Within r²SCAN, SrAl4O7 (Pnma) is found to have an atomic volume of 13.8 Å3/atom. In the lab, SrAl4O7 (C2/c) shows a volume of 13.03 Å³/atom (diffraction).